DFT results

B2NP [I-42d, #122], at 3 GPa / DFT (r2SCAN) / atomic volume 8.5 Å³/atom
TaMo5 [C2/m, #12] / SOGGA11 / atomic volume 16.0 Å³/atom
Sr2Cu [I4/mcm, #140] / DFT (PBEsol) / atomic volume 33.5 Å³/atom
TaNb5N6 [P-6] / PET-OMat-S (machine-learned potential) / atomic volume 11.7 Å³/atom
CsNdS2 [R-3m, #166] / hybrid DFT (HSE06) / atomic volume 31.2 Å³/atom
ScCuOS [P4/nmm, #129] / hybrid DFT (HSE06) / atomic volume 13.7 Å³/atom
Sb6S2Se2Te5 [C2/m] / rVV10 / atomic volume 31.3 Å³/atom
CaLaAuIn [F-43m, #216] / DFT (r2SCAN) / atomic volume 27.6 Å³/atom
epsilon-Ti2N / OFR2 / atomic volume 12.2 Å³/atom [experiment: volume = 12.37 Å³/atom (diffraction)]
HfNi2Si2 [I4/mmm, #139], at 15 GPa / r²SCAN-L / atomic volume 12.5 Å³/atom
kotulskite (PdTe) [P63/mmc], +1.2% uniaxial strain along [1-100] / hybrid DFT (HSE06) / atomic volume 21.4 Å³/atom [experiment: unstrained PdTe (P63/mmc): volume = 21.17 Å³/atom (diffraction)]
Ti3Cu2Al3 [P3m1, #156] / PET-OMat-S (machine-learned potential) / atomic volume 15.9 Å³/atom
Ge2Si [Imm2], -3% uniaxial strain along [001] / DFT (r2SCAN) / atomic volume 21.5 Å³/atom
La2CaSnO6 [R-3, #148] / DFT (r2SCAN) / atomic volume 14.5 Å³/atom
TbRu2B2 [I4/mmm, #139], -0.5% uniaxial strain along [110] / DFT (r2SCAN) / atomic volume 14.7 Å³/atom
InLuZn [P-62m, #189] / DFT (PBEsol) / atomic volume 20.5 Å³/atom